Simulation summary

Compound  Symmetry  System  Functional  Remark  Result  measured
CsCl-type RhTi  -  -  DFT-r2SCAN  the lattice has imaginary phonons at 295 K in one or more functionals  lattice constant a 3.091 Å  a = 3.126 Å (CsCl type, 1273 K, X-ray diffraction)
(Li, Ga)-codoped w-ZnO with Li on 4.17% and Ga on 4.17% of cation sites  -  zero external stress, random alloy modelled by one Zn<sub>44</sub>Li<sub>2</sub>Ga<sub>2</sub>O<sub>48</sub> SQS  DFT (LDA)  not checked against measurements  lattice constant a 3.182 Å; lattice constant c 5.138 Å  -
wz-GaN with a cation-site Sc concentration of 8.33%  -  (0001) film, ε<sub>xx</sub> = ε<sub>yy</sub> = -1%, single SQS cell (Ga<sub>44</sub>Sc<sub>4</sub>N<sub>48</sub>)  DFT (LDA)  not checked against measurements  lattice constant a 3.148 Å; lattice constant c 5.184 Å  -
w-GaN:Sc with Sc at 33.3% of cation sites, located in every other (0001) cation plane  -  fully relaxed Ga<sub>32</sub>Sc<sub>16</sub>N<sub>48</sub> supercell  r2SCAN+rVV10  -  lattice constant a 3.294 Å; lattice constant c 5.229 Å  -
wurtzite GaN with Zn on 16.7% of the cation sites and Hf on 16.7% of the cation sites  -  (0001) film at 0% biaxial strain, one quasi-random Ga32Zn8Hf8N48 cell  DFT-PBEsol  not checked against measurements  lattice constant a 3.261 Å; lattice constant c 5.220 Å  -
TiO<sub>2</sub>:Si (rutile, 2 Si_Ti in 8 f.u.)  -  single SQS, zero stress, space group Cm, ideal rutile axes with a ≤ b  DFT (LDA)  not checked against measurements; its symmetry isn't settled  lattice constant a 4.473 Å; lattice constant b 4.473 Å; lattice constant c 2.866 Å; volume per formula unit 28.66 Å³; largest deviation of a cell angle from 90° 0.9 degrees  -
8-formula-unit CaTiO<sub>3</sub> perovskite supercell with 4 Hf substituted for Ti  -  one special quasirandom structure, stress-free, space group P1, pseudo-cubic axes ordered a ≤ b ≤ c  r2SCAN+rVV10  not checked against measurements  lattice constant a 3.896 Å; lattice constant b 3.899 Å; lattice constant c 3.911 Å; volume per formula unit 59.38 Å³; mean bond angle at the anions that join octahedra 149.4 degrees; largest deviation of a cell angle from 90° 1.5 degrees  -
polar orthorhombic (Pca2_1) HfO<sub>2</sub>, Sc on 6.25% of cation sites, compensating O vacancies on 1.56% of O sites, uncompensated O vacancies on 3.12% of O sites  -  zero external stress, random alloy modelled by one Hf<sub>30</sub>Sc<sub>2</sub>O<sub>61</sub> SQS  r2SCAN+rVV10  not checked against measurements  lattice constant a 5.223 Å; lattice constant b 5.013 Å; lattice constant c 5.040 Å  -
Sn<sub>5</sub>La<sub>2</sub>  Cmmm  b > c > a  DFT-r2SCAN  -  lattice constant a 4.641 Å; lattice constant b 36.495 Å; lattice constant c 4.717 Å  a = 4.621, b = 35.8, c = 4.688 Å (293 K, diffraction, on the paper's own axes)
neodymium-doped ZrO<sub>2</sub> in the polar Pca2_1 phase, Nd on 6.25% of cation sites with compensating V_O on 1.56% of O sites  -  zero external stress, random alloy modelled by one Zr<sub>30</sub>Nd<sub>2</sub>O<sub>63</sub> SQS  DFT-HSE06  not checked against measurements  lattice constant a 5.294 Å; lattice constant b 5.082 Å; lattice constant c 5.122 Å  -
hexagonal Pd<sub>2</sub>Si  -  -  DFT-r2SCAN  -  lattice constant a 6.472 Å; lattice constant c 3.501 Å  a = 6.48, c = 3.42 Å (C22)
wurtzite AlN alloyed with B at 25% of cation sites, with B filling contiguous (0001) planes in turn  -  fully relaxed Al<sub>36</sub>B<sub>12</sub>N<sub>48</sub> supercell  DFT-PBEsol  not checked against measurements  lattice constant a 3.100 Å; lattice constant c 4.732 Å  -